{"compound": "Cu₇Ag", "space_group": "Fm3̄m, cubic", "method": "HSE", "density of states N(E) averaged over approximately E_F ± 0.2 eV [states/eV per atom]": 0.252}
{"compound": "Ti₃Ga", "space_group": "I4/mmm, tetragonal", "method": "HSE", "density of states N(E) averaged over approximately E_F ± 0.2 eV [states/eV per atom]": 0.543, "⟨v_F⟩ [10⁵ m/s]": 4.028}
{"compound": "NiCuSb₂", "space_group": "P3̄m1, trigonal", "system": "ε_biax = +2% in the (112̄0) plane", "method": "HSEsol", "density of states N(E) averaged over approximately E_F ± 0.2 eV [states/eV per atom]": 0.272, "⟨v_F⟩ [10⁵ m/s]": 9.483, "strain-induced change in total energy [meV atom⁻¹]": 7.254, "average in-plane normal stress (+ tensile, − compressive) [GPa]": 3.054}
{"compound": "WRh₂Ni", "space_group": "I4/mmm, tetragonal", "method": "r²SCAN", "density of states N(E) averaged over approximately E_F ± 0.2 eV [states/eV per atom]": 0.883, "⟨v_F⟩ [10⁵ m/s]": 3.283}
{"compound": "YAlSi", "space_group": "I4₁md, tetragonal", "method": "r²SCAN+SOC", "density of states N(E) averaged over approximately E_F ± 0.2 eV [states/eV per atom]": 0.114}
{"compound": "NbV₂Mo", "space_group": "F4̄3m, cubic", "method": "rSCAN", "density of states N(E) averaged over approximately E_F ± 0.2 eV [states/eV per atom]": 1.332, "⟨v_F⟩ [10⁵ m/s]": 4.256}
{"compound": "SrMgAl", "space_group": "P4/nmm", "method": "HISS", "density of states N(E) averaged over approximately E_F ± 0.2 eV [states/eV per atom]": 0.614}
{"compound": "TiReSSe₃", "space_group": "P3m1, trigonal", "method": "LDA", "density of states N(E) averaged over approximately E_F ± 0.2 eV [states/eV per atom]": 0.865, "highest spin moment of any atom [Bohr magnetons]": 0.000}
{"compound": "NbZrTa₂Si₂", "space_group": "Fmm2, orthorhombic", "system": "lattice fixed to that of HfZrTa₂Si₂", "method": "vdW-DF-cx", "density of states N(E) averaged over approximately E_F ± 0.2 eV [states/eV per atom]": 0.650}
{"compound": "VCo2", "space_group": "Immm", "method": "LDA", "density of states N(E) averaged over approximately E_F ± 0.2 eV [states/eV per atom]": 1.507, "⟨v_F⟩ [10⁵ m/s]": 2.333, "spin polarization near the Fermi level [%]": -37.67, "highest spin moment of any atom [Bohr magnetons]": 0.780}
{"compound": "CsCl-type HfNi", "method": "GGA-PBEsol", "density of states N(E) averaged over approximately E_F ± 0.2 eV [states/eV per atom]": 0.887, "⟨v_F⟩ [10⁵ m/s]": 4.895, "direction-averaged ω_p [eV]": 6.177, "direction-averaged ρλ [10⁻¹⁶ Ω m²]": 6.744}
{"compound": "ordered La₂Al₂Se₀.₅S₀.₅", "space_group": "C2/m, monoclinic", "method": "LDA (VWN)", "density of states N(E) averaged over approximately E_F ± 0.2 eV [states/eV per atom]": 0.430}
{"compound": "TaRhPtZn", "space_group": "I4̄m2, tetragonal", "method": "r²SCAN", "density of states N(E) averaged over approximately E_F ± 0.2 eV [states/eV per atom]": 0.292, "⟨v_F⟩ [10⁵ m/s]": 3.238}
{"compound": "WC-type MoN", "space_group": "P-6m2", "system": "+3.6% shear strain between [11-20] and [0001]", "method": "revTPSS", "density of states N(E) averaged over approximately E_F ± 0.2 eV [states/eV per atom]": 0.562, "⟨v_F⟩ [10⁵ m/s]": 6.050, "strain-induced change in total energy [meV atom⁻¹]": 4.848, "shear component of the stress tensor [GPa]": 4.582}
{"compound": "CaMn2Bi2", "space_group": "P-3m1", "method": "r²SCAN", "remark": "not the ground state", "density of states N(E) averaged over approximately E_F ± 0.2 eV [states/eV per atom]": 0.328, "spin polarization near the Fermi level [%]": -68.78, "highest spin moment of any atom [Bohr magnetons]": 4.619, "experiment": "ordered moment = 3.85 μB (trigonal CaAl2Si2-type, for Mn, neutron diffraction)"}
{"compound": "NbRh₂Hg", "space_group": "I4/mmm, tetragonal", "method": "rVV10", "density of states N(E) averaged over approximately E_F ± 0.2 eV [states/eV per atom]": 0.440, "⟨v_F⟩ [10⁵ m/s]": 5.389}
{"compound": "Ti4MoPd", "space_group": "P4/mmm", "method": "HSE", "density of states N(E) averaged over approximately E_F ± 0.2 eV [states/eV per atom]": 0.944}
{"compound": "CaPdNiP2", "space_group": "I-4m2", "system": "+1.2% uniaxial strain along [001]", "method": "r²SCAN", "density of states N(E) averaged over approximately E_F ± 0.2 eV [states/eV per atom]": 0.428, "strain-induced change in total energy [meV atom⁻¹]": 1.237, "axial stress under uniaxial loading (tensile positive) [GPa]": 1.997}
{"compound": "PtGe₂", "space_group": "Pnnm, orthorhombic", "method": "GGA-PBEsol", "density of states N(E) averaged over approximately E_F ± 0.2 eV [states/eV per atom]": 0.369}
{"compound": "ordered Ge₀.₅Si₃.₅C", "space_group": "R3m, rhombohedral", "system": "ε_biax = -1% in the (0001) plane", "method": "AM05", "density of states N(E) averaged over approximately E_F ± 0.2 eV [states/eV per atom]": 0.131}
{"compound": "TiGe", "space_group": "Pnma, orthorhombic", "method": "r²SCAN", "density of states N(E) averaged over approximately E_F ± 0.2 eV [states/eV per atom]": 0.294}
{"compound": "TaPtGe", "space_group": "P2₁/m, monoclinic", "method": "HSE", "density of states N(E) averaged over approximately E_F ± 0.2 eV [states/eV per atom]": 0.284}
{"compound": "Au₂HgGeS₂Te₂", "space_group": "Fmm2, orthorhombic", "method": "GGA-PBEsol", "density of states N(E) averaged over approximately E_F ± 0.2 eV [states/eV per atom]": 0.143}
{"compound": "WTi3CN", "space_group": "Amm2", "method": "HSE", "density of states N(E) averaged over approximately E_F ± 0.2 eV [states/eV per atom]": 0.395}